{"formula": "tetragonal Ni2IrSi6", "sg": "#139", "xc": "MS2", "remark": "doubtful: it includes the strain energy of another functional's geometry", "formation energy [eV per atom]": -0.25}
{"formula": "C2H6ISb", "sg": "Pbca", "xc": "rVV10", "volume [Å³ per atom]": 14.5}
{"formula": "tetragonal TlNi3Y2Ge4", "sg": "#115", "xc": "r2SCAN+rVV10", "density of states within about 0.2 eV of the Fermi level [states/eV per atom]": 0.324}
{"formula": "monoclinic ordered HfS0.5Te1.5", "sg": "#12", "case": "+2% biaxial strain in the (100) plane", "xc": "r2SCAN+D3(BJ)", "energy relative to the unstrained cell [meV/atom]": 6.667, "mean in-plane stress, positive in tension [GPa]": 1.870}
{"formula": "tetragonal ordered AlAs0.75Sb0.25", "sg": "#121", "xc": "HSE06 hybrid DFT", "formation energy [eV per atom]": -0.53}
{"formula": "triclinic C11H15AuCl2N2O2", "sg": "#1", "xc": "GW (G0W0 from r2SCAN)", "calculated band gap [eV]": 4.01}
{"formula": "hexagonal ordered Hg0.5Mg0.5Te", "sg": "#186", "xc": "GGA-PBEsol", "lowest optical phonon at the zone centre (negative if imaginary) [cm⁻¹]": 15.31}
{"formula": "hexagonal ErSH", "sg": "#187", "xc": "SevenNet-l3i5 (machine-learned potential)", "shear modulus (Hill average) [GPa]": 56.26, "Young's modulus (Hill average) [GPa]": 139.9, "elastic constant C11 [GPa]": 186.5, "elastic constant C12 [GPa]": 84.26, "elastic constant C13 [GPa]": 27.72, "elastic constant C33 [GPa]": 175.4}
{"formula": "triclinic PdCo2Se4", "sg": "#2", "case": "C2/m order", "xc": "r2SCAN+rVV10", "density of states within about 0.4 eV of the Fermi level [states/eV per atom]": 0.491}
{"formula": "Kr", "sg": "Fm-3m", "case": "+1% biaxial strain in the (111) plane", "xc": "HSE06+D3", "calculated band gap [eV]": 8.63, "experimental value": "unstrained Kr (solid, Fm-3m): band gap 11.6 eV (single crystal)"}
{"formula": "tetragonal Ba3GeS4", "sg": "#123", "xc": "HSE06 hybrid DFT", "calculated band gap [eV]": 1.96}
{"formula": "tetragonal Cu2KRbC4", "sg": "#115", "case": "at 4 GPa", "xc": "rSCAN", "hole mass (harmonic mean over directions) [m_e]": 3.151}
{"formula": "PdV2Se6", "sg": "C2/m", "xc": "optPBE-vdW", "density of states within about 0.2 eV of the Fermi level [states/eV per atom]": 0.688}
{"formula": "rhombohedral LaFBr2", "sg": "#160", "xc": "HSE06+D3", "mean electron effective mass [electron masses]": 0.96}
{"formula": "tetragonal CdPt2Mo", "sg": "#123", "xc": "HSE06 hybrid DFT", "calculated band gap [eV]": 0.00}
{"formula": "tetragonal K2CsAsO4", "sg": "#121", "case": "+0.5% uniaxial strain along [110]", "xc": "HSE06+BSE", "binding energy of the lowest direct exciton [eV]": 1.197, "refractive index at 589 nm with excitons": 1.725}
{"formula": "Ga8TeSe4S3", "sg": "P3m1", "xc": "HSE06+D3", "lattice constant a [Å]": 3.737, "lattice constant c [Å]": 32.49, "density [g/cm³]": 4.636, "mean distance to the nearest neighbour [Å]": 2.429, "shortest distance from S to its first shell of neighbours [Å]": 2.376, "longest distance from S to its first shell of neighbours [Å]": 2.377}
{"formula": "cubic NiV4Nb", "sg": "#216", "xc": "PET-OMat-S (machine-learned potential)", "longitudinal speed of sound in a polycrystal [km/s]": 5.533, "transverse speed of sound in a polycrystal [km/s]": 2.313, "elastic Debye temperature [K]": 321.7}
{"formula": "hexagonal AgCuY2O4", "sg": "#187", "xc": "WC", "calculated smallest direct gap [eV]": 2.342}
{"formula": "orthorhombic SnTe (stannous telluride)", "sg": "#62", "case": "-0.5% uniaxial strain along [010]", "xc": "r2SCAN meta-GGA", "calculated smallest direct gap [eV]": 0.742, "experimental value": "unstrained SnTe (rock salt, Fm-3m): band gap 0.18 eV"}
{"formula": "Mg3LuAl2N3O3", "sg": "C2/m", "xc": "r2SCAN+D3(BJ)", "remark": "doubtful", "hole mass (harmonic mean over directions) [m_e]": 0.475}
{"formula": "rhombohedral AgRb2Fr3SbP", "sg": "#160", "xc": "GGA-PBEsol", "formation energy [eV per atom]": -0.27}
{"formula": "Ag2ZnSiO4", "sg": "Pc", "case": "-1.6% biaxial strain in the (001) plane", "xc": "GGA-PBEsol", "mean electron effective mass [electron masses]": 0.31}
{"formula": "trigonal MoHfSi3C5", "sg": "#156", "xc": "HSE06 hybrid DFT", "remark": "doubtful: the average over energy may be far from the value at the Fermi level itself, and can even change the other way", "density of states within about 0.2 eV of the Fermi level [states/eV per atom]": 0.166}